Formula & Space group & Functional & Volume per atom [Å³/atom] & lab value \\
\hline
TiBF & Cmcm & PBE & 9.6 & - \\
PaOF$_3$ & Cm & r²SCAN+rVV10 & 13.1 & - \\
MgVO$_2$ & R-3m & r²SCAN+rVV10 & 9.4 & - \\
Li$_3$PS$_4$ & I-43m & PBE & 18.0 & - \\
MgIrGa & Pnma & r2SCAN & 15.7 & - \\
Mn2Cu3Si & P63/mmc & r2SCAN & 12.8 & - \\
Rb$_2$CuAuBr$_6$ & I4/mmm & r²SCAN+rVV10 & 30.2 & - \\
MgB$_4$N$_4$ & P-3m1 & PBE & 6.7 & - \\
Hf$_3$Au$_2$ & P4/nmm & r2SCAN & 20.0 & - \\
Li$_3$NbO$_4$ & P2/c & r2SCAN & 9.3 & Li3NbO4 (C2/m): volume 9.39 Å³/atom (20 K, diffraction) \\
BaAgTiRuO$_6$ & Pmm2 & r2SCAN & 12.1 & - \\
Ag$_3$F$_8$ & P-1 & r2SCAN & 15.1 & Ag3F8 (P21/c): volume 13.71 Å³/atom (diffraction) \\
NiGaO(PO$_4$) & C2/m & r2SCAN & 11.7 & - \\
Li$_3$Y$_2$AsP$_2$ & R-3m & r2SCAN & 18.2 & - \\
Ce$_{12}$Ni$_2$Sn$_3$ & I4/mmm & r2SCAN & 26.8 & - \\
LiCaBi & Pnma & PBE & 26.4 & - \\
Gd$_2$NH$_2$F & P-3m1 & r2SCAN & 11.4 & - \\
K$_4$ZnCrSe$_4$ & Cmme & PBE & 30.6 & - \\
RbTl$_5$S$_3$ & Cm & r²SCAN+rVV10 & 30.4 & - \\
Hf5Ir3B & P63/mcm & r²SCAN+rVV10 & 17.1 & - \\
NaLuF$_4$ & P3 & HSE06 & 11.8 & - \\
KSbP$_2$S$_6$ & P2$_1$ & r2SCAN & 25.7 & volume 24.63 Å³/atom (293 K, diffraction) \\
LaRuGe & P4/nmm & PBE & 22.4 & - \\
LuNbO$_4$ & Cmcm & PBE & 16.1 & - \\